Calculated properties

[M11] CaGeP2 (I-42d): calculated bandgap energy = 5.27 eV
[r2SCAN] GeSi2C2Sn (P3m1), +1.8% shear strain between [1-100] and [11-20]: calculated bandgap energy = 0.00 eV
[r²SCAN+D3(BJ)] wurtzite ZnTe (P63mc), +1.5% biaxial strain in the (10-10) plane: calculated bandgap energy = 1.71 eV [measured: ZnTe (P63mc): band gap 2.3 eV (nanostructure, micro-photoluminescence of single nanowires at room temperature)]
[PBEsol+SOC] HfMn2Cu2Zn (Imm2): calculated bandgap energy = 0.00 eV